First-principles data

formula, space group, case, functional, remark, result, lab value
ordered BaZr0.5Hf0.5O3, No. 123, -, r2SCAN, -, ΔHf -3.63 eV/atom, -
HfSeH2, No. 107, -, TASK, -, electron effective mass m* 0.48 m_0, -
LaVO4, No. 88, -, r2SCAN, -, ΔHf -3.27 eV/atom, -
ordered Mg0.25Cd0.5Zn0.25Te, No. 111, -, revM11, -, calculated minimum direct band gap 5.946 eV, -
Ba2CaCl6, No. 189, on the lattice of Ba2SrCl6, PBEsol, -, calculated band gap Eg 4.15 eV, -
BaMgSe2, P63/mmc, -, HSE12+SOC, doubtful, electron effective mass m* 0.58 m_0, -
MgTiCu2Ga2, No. 164, -, PBEsol, -, bulk modulus B0 96 GPa, -
CaMgAgY, No. 216, -, r2SCAN, -, length of lattice vector a 7.493 Å; ρ 4.124 g/cm³; mean nearest-neighbour distance 3.244 Å; minimum first-shell distance around Ag 3.244 Å; distance from silver to the furthest atom in its first coordination sphere 3.244 Å, -
Ga3Al2N5, I-4m2, at 6 GPa, r2SCAN, -, ΔV/V0 -2.744 %, -
ordered Cd0.5Hg0.5S0.25Se0.75, No. 156, -, vdW-DF3-opt1, -, ΔHf -0.36 eV/atom, -
TlCdRhF6, No. 149, -, r2SCAN, doubtful: two programs disagree under PBEsol, hole effective mass mh* harmonically averaged over directions 3.107 m_0, -
Hf2V3Co, No. 166, -, HSE06, -, C33 268.3 GPa; C44 91.08 GPa; ν_VRH 0.324; longitudinal sound velocity vl (polycrystalline) 5.216 km/s; transverse elastic wave velocity in the polycrystal 2.660 km/s; Debye temperature from elastic constants 356.9 K, -
CuSiPS, R3m, -, PBEsol, -, bulk modulus B0 100 GPa, -
ZrTiMoPd, F-43m, -, PET-MAD-S 1.6 (machine-learned potential), -, longitudinal sound velocity vl (polycrystalline) 5.397 km/s; transverse elastic wave velocity in the polycrystal 2.955 km/s; Debye temperature from elastic constants 381.8 K, -
TaMnFeSn, No. 216, -, HISS, -, calculated band gap Eg 1.74 eV, -
CsPdI3, No. 12, -, PBEsol, -, hole effective mass mh* harmonically averaged over directions 1.441 m_0; modulus of rigidity (Hill average) 4.02 GPa; E_VRH 10.44 GPa; ν_VRH 0.300; longitudinal sound velocity vl (polycrystalline) 1.699 km/s, -
MgSc2Ag, No. 225, -, PBEsol, -, ΔHf -0.13 eV/atom, -
ordered Ge0.5Si0.5O2, No. 109, -1% uniaxial strain along [110], r2SCAN, -, mean lateral strain ε_lat 0.301 %, -
Hf2TiRu3Fe3Ge3, Imm2, -, SevenNet-0 (machine-learned potential), -, frequency of the highest optical mode at Γ in the computed cell 245.2 1/cm; enthalpy of mixing ΔH_mix from the F-43m end members TiRuFeGe and HfRuFeGe -10.21 meV per atom, -
MoPt2-type VPt2, -, -, HSE06, -, density of states N(E) averaged over approximately EF ± 0.2 eV 0.488 states/eV per atom; mean Fermi velocity ⟨vF⟩ 6.576 10⁵ m/s, -
CuInSe2, P-4m2, -1.5% biaxial strain in the (001) plane, r2SCAN, -, average κL at 300 K 7.921 W/mK; κL perpendicular to c at 300 K 8.248 W/mK; κL along the c axis at 300 K 7.267 W/mK; directionally averaged lattice thermal conductivity at 300 K without isotope scattering 7.985 W/mK, "unstrained CuInSe2 (I-42d): thermal conductivity 0.086 W/(cm K) (273 K); unstrained CuInSe2 (chalcopyrite, I-42d): thermal conductivity 0.09 W/(cm K)"
Cu2CdGeSe2Te2, No. 5, -, PBEsol, -, volume 25.2 Å^3/atom, -
L12 NbRh3, -, -3% biaxial strain in the (110) plane, r2SCAN, -, volume 13.9 Å^3/atom, unstrained NbRh3 (Pm-3m): volume 14.43 Å³/atom (diffraction)
NbRuIrCo, No. 47, -, HISS, -, bulk modulus B0 319 GPa, -